Computed values

crystal  symmetry  case  theory  atomic volume [Å³/atom]  observed
WC-type MoN  P-6m2  -  r2SCAN+rVV10  10.0  MoN (P63mc): volume 10.01 Å³/atom (diffraction)
Sn₃RhIr₂Mg₃  No. 189  -  r2SCAN+SOC  17.9  -
Mn3NiN  P-4m2  -  PBEsol  10.4  Mn3NiN (Pm-3m): volume 11.74 Å³/atom (diffraction)
rock-salt PbSe  -  -  r2SCAN+rVV10  28.9  volume 28.67 Å³/atom (298 K, diffraction)
PdAg  Pmmn  -  r2SCAN-L  16.4  -
Sr2Sn  Fm-3m  -  PBEsol  41.3  Sr2Sn (Pnma): volume 37.95 Å³/atom (diffraction)
Ga₃Co₂Mn  No. 123  biaxial ε_∥ = -2.4%, (110) plane  PET-OMat-S (machine-learned potential)  12.1  -
SnTe  No. 166  biaxial ε_∥ = -0.75%, (0001) plane  r2SCAN+rVV10  33.3  unstrained SnTe (Fm-3m): volume 31.11 Å³/atom (diffraction)
AuMoTi₂  No. 225  -  BEEF-vdW  16.4  -
AlGaSSe2  Cm  -  r2SCAN+D3(BJ)  21.8  -
ZnGaScO₄  No. 160  -  PET-MAD-S 1.6 (machine-learned potential)  11.3  -
galena (PbS)  -  biaxial ε_∥ = +1%, (111) plane  r2SCAN  26.9  unstrained PbS (Fm-3m): volume 26.06 Å³/atom (250 K, diffraction)
Lu₂SiSe  No. 166  -  PET-OMAD-S (machine-learned potential)  22.2  -
Pt₃TiSc₂  No. 71  -  PBEsol  17.2  -
Hg₂Te₂Se₃S  No. 8  biaxial ε_∥ = +0.75%, (001) plane  rVV10  28.4  -
YZr2N3  P-3m1  -  HISS  12.5  -
Pt₂SnSe₆  No. 164  8 GPa  r2SCAN+D3(BJ)  19.7  -
PtBa₃N  No. 221  -  optB88-vdW  31.6  -
LaNb2Ru3  P4/mmm  -  MACE-MPA-0 (machine-learned potential)  18.2  -
AuCa₂As  No. 225  -  HSE06  24.0  -
Zn₂PdY₃  No. 123  -  r2SCAN  22.2  -
CoPdCu  Imm2  -  PBEsol  12.3  -
Hg2Zn3S2Te3  R3m  +1% biaxial strain in the (10-10) plane  PET-OMat-S (machine-learned potential)  28.7  -
Mg₅CaSe₆  No. 12  biaxial ε_∥ = -1%, (100) plane  PBEsol  20.8  -